Computed values

formula; symmetry; measured; method; result
AgAl; R-3m; volume 17.18 Å³/atom (diffraction); r²SCAN; V/N 16.5 Å^3/atom
avogadrite (KBF4); Pnma; -; r²SCAN; "C11 37.5 GPa; C12 22.7 GPa; C13 12.5 GPa; C22 34.9 GPa; C23 11.6 GPa; C33 47.6 GPa"
Pr2O2Se; P-3m1; -; r²SCAN; "C11 172 GPa; C12 76.3 GPa; C13 68.2 GPa; C33 174 GPa; C44 64.9 GPa; C14 -3.5 GPa"
HfS3; Cmcm; -; r2SCAN+rVV10; me* 0.65 m_0
Y2Sc2Sn2N (yttrium scandium tin nitride); I4/mmm; -; r²SCAN; "shear elastic modulus 54.2 GPa; elastic modulus 135 GPa; Poisson's ratio (μ) 0.24; ρ 5.53 g/cc; bulk modulus −V(∂P/∂V) 86.2 GPa; Ranganathan–Ostoja-Starzewski anisotropy index 0.55"
Pd3Bi2P (palladium bismuth phosphide); Cmcm; -; r²SCAN; "unscreened plasma energy of the conduction electrons 4.04 eV; unscreened plasma energy (minimum over polarisation directions) 3.74 eV; lowest plasmon frequency 12.27 eV; plasmonic FOM (−Re ε/Im ε) at 633 nm 0.17; solar absorptance of an opaque sample 35 %; fraction of daylight transmitted by a 10-nm-thick film 19 %"
K3CaPu2O9 (potassium calcium plutonium oxide); P-3m1; -; r²SCAN; net spin moment with SOC 0.90 μB per formula unit
Sc16O15 (scandium oxide); R-3m; -; HSE06; computed E_gap 0.00 eV